Computed values

1. ZnGa2S4 (space group P-3m1): MGGAC direction-averaged hole mass mh (harmonic mean) 0.598 m_0
2. CIN (space group R3m, #160): AFQMC cohesion energy 4.050 eV per atom
3. Ti3SSe5 (space group Cm, #8): rev-vdW-DF2 average volume per atom 21.0 Å3/atom
4. As2Ga2S3Te3 (space group R3m, #160), on the lattice of Sb2Ga2S3Te3: HSE06 calculated band-gap energy 0.49 eV
5. Sn2Pt3S5Se5 (space group P3m1), at 4 GPa: rev-vdW-DF2 average volume per atom 19.7 Å3/atom
6. Nb2WReS8 (space group Amm2): SG4 (remark: doubtful: it includes the strain energy of another functional's geometry) E_f -0.92 eV per atom
7. Ta2MoS2Se4 (space group P3m1, #156): r2SCAN+D3(BJ) density of states within about 0.2 eV of the Fermi energy 0.510 states/eV per atom
8. Cr3Hf2Ta3C8 (space group P2/m, #10), +3% uniaxial strain along [001]: HISS calculated band-gap energy 0.00 eV
9. Ba4GaTaO8 (space group Cmmm, #65): LDA (remark: doubtful) direction-averaged hole mass mh (harmonic mean) 1.323 m_0
10. LiFeBr2I2 (space group C2, #5): HSEsol maximum spin magnetic moment on a single atom 3.951 μB
11. RbSnTe2 (space group I4/mcm, #140): HSE06 density of states within about 0.2 eV of the Fermi energy 0.260 states/eV per atom
12. Ti4AlC2Se (space group P-6m2, #187): PET-MAD-S 1.6 (machine-learned potential) incompressibility 138 GPa
13. keatite (SiO2): r²SCAN average electron effective mass 0.53 m_0 [lab value: SiO2 (amorphous): electron mass = 0.5 m_e (film, tunnelling effective mass, thermally grown thin oxide, Fowler-Nordheim tunnelling)]
14. LiSbSe2 (space group R-3m, #166): PBEsol (remark: without LO-TO splitting) highest optical phonon frequency at Γ 246 cm⁻¹
15. Pd3Cu2 (space group R-3m, #166): MACE-MPA-0 (machine-learned potential) average volume per atom 14.2 Å3/atom
16. InGaSb2 (space group P-4m2): PBEsol unit-cell parameter a 5.653 Å, unit-cell edge length c 3.131 Å, crystal density 7.105 g/cm^3, nearest-neighbor distance averaged over all atoms 2.949 Å
17. La2AgAuO4 (space group P-1, #2), -1% uniaxial strain along [010]: HSE06 calculated band-gap energy 2.96 eV
18. Pb3Mg5S8 (space group P3m1, #156): PET-OMat-S (machine-learned potential) average volume per atom 27.3 Å3/atom
19. S (space group P21/c, #14): revM06 calculated band-gap energy 4.96 eV [lab value: S (Fddd): band gap = 2.65 eV (298 K)]
20. VCo4Ga3 (space group P4/mmm, #123): r²SCAN density of states within about 0.2 eV of the Fermi energy 0.586 states/eV per atom, spin polarisation near the Fermi level 60.14 %, maximum spin magnetic moment on a single atom 1.048 μB
21. rhombohedral LaAlO3 (space group R-3c, #167), +1.2% shear strain between [1-100] and [11-20]: HSE06 calculated band-gap energy 5.22 eV [lab value: unstrained LaAlO3 (R-3c): band gap = 5.6 eV (single crystal, optical measurement)]
22. Y3Ru2Zn4 (space group C2/m, #12), +2% biaxial strain in the (001) plane: optB88-vdW density of states within about 0.2 eV of the Fermi energy 0.622 states/eV per atom
23. Hf2ZrTiN4 (space group Pmmm, #47): HSE06 Debye temperature derived from elastic moduli 608.5 K
24. inverse Heusler Mn2CuSi: OFR2 (remark: doubtful: the cells may be in different spin or electronic states, so their differences needn't come from the stated change) density of states within about 0.2 eV of the Fermi energy 0.872 states/eV per atom, average vF 2.119 10⁵ m/s, spin polarisation near the Fermi level 19.83 %, maximum spin magnetic moment on a single atom 2.605 μB
25. C4H5NO4Se (space group P-1, #2), +2.4% uniaxial strain along [010]: rVV10 unit-cell parameter a 6.447 Å, b lattice parameter 7.651 Å, unit-cell edge length c 7.587 Å, crystal density 2.210 g/cm^3, nearest-neighbor distance averaged over all atoms 1.253 Å, shortest O–neighbor distance in the first coordination shell 1.248 Å
26. PdIrNi2Ge2 (space group P-6m2, #187): PBEsol average volume per atom 13.2 Å3/atom
27. HfV2SiC4 (space group P3m1): PET-OMAD-S (machine-learned potential) elastic stiffness c44 76.88 GPa, polycrystalline Poisson's ratio ν (Hill average) 0.322, longitudinal acoustic velocity (polycrystalline average) 6.659 km s⁻¹, transverse acoustic velocity vT in polycrystalline form 3.412 km s⁻¹, Debye temperature derived from elastic moduli 499.0 K
28. HfCuSn (space group Pnma, #62): SevenNet-0 (machine-learned potential) softest optical mode frequency at q = 0 (negative if unstable) 37.15 cm⁻¹
29. La2Pt3Hg3 (space group Amm2): PET-OMAD-S (machine-learned potential) Hill-averaged shear modulus GH 24.94 GPa, aggregate Young's modulus Y (VRH) 68.09 GPa, polycrystalline Poisson's ratio ν (Hill average) 0.365, longitudinal acoustic velocity (polycrystalline average) 2.919 km s⁻¹, transverse acoustic velocity vT in polycrystalline form 1.345 km s⁻¹, Debye temperature derived from elastic moduli 160.9 K
30. Ni3Se4 (space group Fd-3m, #227), +1% biaxial strain in the (001) plane: HSE06 density of states within about 0.4 eV of the Fermi energy 0.429 states/eV per atom, strain energy per atom 1.581 meV per atom, direction-averaged in-plane stress σip (positive for tension) 1.509 GPa
31. Nb3Mo3GaGe (space group R3, #146): PBEsol elastic stiffness c33 340.6 GPa, elastic stiffness c44 123.0 GPa, polycrystalline Poisson's ratio ν (Hill average) 0.285, longitudinal acoustic velocity (polycrystalline average) 6.229 km s⁻¹, transverse acoustic velocity vT in polycrystalline form 3.414 km s⁻¹, Debye temperature derived from elastic moduli 452.6 K
32. MnRu5Ga4 (space group P4/mmm), on the lattice of MnCo5Ga4: r²SCAN incompressibility 414 GPa